r2SCAN+rVV10 run on tantalum phosphide (Ta3P) in I-42m finished: mean atomic volume = 16.1 A^3/atom [experiment: Ta3P (P42/n): volume 16.15 Å³/atom (diffraction)]
DFT-r2SCAN run on L21 Cu2InLa finished: formation energy from the elements = -0.29 eV atom⁻¹
r2SCAN+rVV10 run on Cd2STe in P3m1 finished: ρ = 5.39 g/cm3, cohesive energy Ec = 2.64 eV atom⁻¹
DFT (LDA) run on K4Sc14Se21 in C2/m finished: theoretical band-gap energy = 0.00 eV
DFT-r2SCAN run on HfHo2Os4Re4Sc in P3m1 finished: ρ = 16.38 g/cm3, formation energy with respect to competing phases = 54 meV atom⁻¹, N(EF) = 0.72 per eV per atom
DFT-r2SCAN run on Heusler AlRu2Ta finished: ρ = 11.73 g/cm3, cohesive energy Ec = 6.87 eV atom⁻¹, N(EF) = 0.01 per eV per atom
r2SCAN+rVV10 run on CsAc2CuTeSe3 in Cmcm, neutral Te vacancy finished: vacancy-induced Δμ_tot = 0.00 Bohr magnetons
DFT-r2SCAN run on (2 2 -1) CoLiO6Si2 surface in C2/c, non-spin-polarized finished: surface energy σ = 1.47 J/m^2